Within HSE12, the (11-20) surface of La2Y3 (R-3m) (5.4 Å film) is found to have a calculated band gap of 0.00 eV.
a Hf4 Rh5 Sc1(110) slab (P4/mmm, No. 123) (6.9 Å thick) was studied in LDA, where its calculated band gap equals 0.00 eV.
Within M11-L, La1 O4 Sr1 (C2/m, No. 12) is found to have a calculated band gap of 0.00 eV.
In4 Nb1 O16 Ta3 (C2, No. 5) was studied in r²SCAN, where its calculated band gap equals 3.56 eV.
Sc2Rh4InAl (P4/mmm) was studied in HSE06, where its calculated band gap equals 0.00 eV.
Within HSE06, Ag2 Bi2 Ca1 Pb1 (Cm, No. 8) is found to have a calculated band gap of 0.00 eV.
Within GGA-PBEsol, a C1 O3 Tl2(001) slab (C2/m, No. 12) (6.4 Å thick) is found to have a calculated band gap of 3.02 eV.
Within PBE0, As3 Ga4 In2 P3 (P1, No. 1) is found to have a calculated band gap of 1.74 eV.
In4 N3 P1 (P6_3mc, No. 186) was studied in HSE06, where its calculated band gap equals 0.47 eV.
C2 Ti1 Zr2 (C2/m, No. 12) was studied in HSE06, where its calculated band gap equals 0.00 eV.
A 2D sheet of Br7 Nb3 S1 (P3m1, No. 156) (2-layer-thick film) was studied in HSE06+D3(BJ), where its calculated band gap equals 0.76 eV.
Within GGA-PBEsol, an Al4 Ga1 N5(100) slab (I-4, No. 82) (7.0 Å thick) is found to have a calculated band gap of 0.39 eV.
Ir1 Rh1 Ta1 (P6_3/mmc, No. 194) was studied in HSE06, where its calculated band gap equals 0.00 eV.
Within r²SCAN, a S1 Sc5 Se4(010) slab (Immm, No. 71) (8.0 Å thick) is found to have a calculated band gap of 0.00 eV.
Within vdW-DF2, Ag1 Pd1 Zn2 (P4/mmm, No. 123) is found to have a calculated band gap of 0.00 eV.
Mn1 Mo1 Nb6 (Cmmm, No. 65) was studied in BEEF-vdW, where its calculated band gap equals 0.00 eV.
La2 N2 Pt1 (Fmmm, No. 69) was studied in HSE12s (remark: doubtful), where its calculated band gap equals 0.21 eV.
Within r²SCAN, As1 K4 P3 Si2 (Cm, No. 8) is found to have a calculated band gap of 1.47 eV.
Within HISS, Sc4SbTe3 (I4/mmm) is found to have a calculated band gap of 0.00 eV.
Ge1 O2 (Pna2_1, No. 33) was studied in r²SCAN, where its calculated band gap equals 4.41 eV. Measurements on Ge1 O2 (rutile, P42/mnm) find a band gap of 4.6 eV (single crystal, spectroscopic ellipsometry).
Within HSE06, a Ba1 Cu1(11-20) slab (R-3m, No. 166) (8.7 Å thick) is found to have a calculated band gap of 0.00 eV.
Within HSE06, a film with its surfaces parallel to the (001) planes of Ge1 Te4 Y5 (~9 Å thick, outermost Y replaced by La) is found to have a calculated band gap of 0.00 eV.
Within GW (G0W0 from r2SCAN), a 2D sheet of Cl2 Ni1 (P6_3mc, No. 186) (1 monolayer) is found to have a calculated band gap of 5.62 eV. Experimentally, bulk Cl2 Ni1 (R-3m) has a band gap of 4.7 eV.
N3 Y2 Zr2 (C2/m, No. 12) was studied in HSE06, where its calculated band gap equals 0.00 eV.
Within HSE06, an Al4 Ir1 Ni2 Rh1(110) slab (P4/mmm, No. 123) (8.3 Å thick) is found to have a calculated band gap of 0.00 eV.
The (11-20) surface of AlBN2 (R3m) (5.7 Å film) was studied in HSE06, where its calculated band gap equals 3.92 eV.
an Ag1 Mg1 Sn1(110) slab (F-43m, No. 216) (13.7 Å thick) was studied in r2SCAN+SOC, where its calculated band gap equals 0.00 eV.
Within HSE06, an Au2 Pd5 Sb1(100) slab (I4/mmm, No. 139) (10.2 Å thick) is found to have a calculated band gap of 0.00 eV.
Within r²SCAN, Ir1 Pt1 Si2 Y1 (P4/nmm, No. 129) is found to have a calculated band gap of 0.00 eV.
a Nb1 Ta1 W4(11-20) slab (P-3m1, No. 164) (6.8 Å thick) was studied in HSE06, where its calculated band gap equals 0.00 eV.
Ag2 Cr2 S6 Sb1 (C2/m, No. 12) was studied in M05-2X, where its calculated band gap equals 2.38 eV.
Within HSE06, a C1 Hf2(110) slab (Fd-3m, No. 227) (8.1 Å thick) is found to have a calculated band gap of 0.00 eV.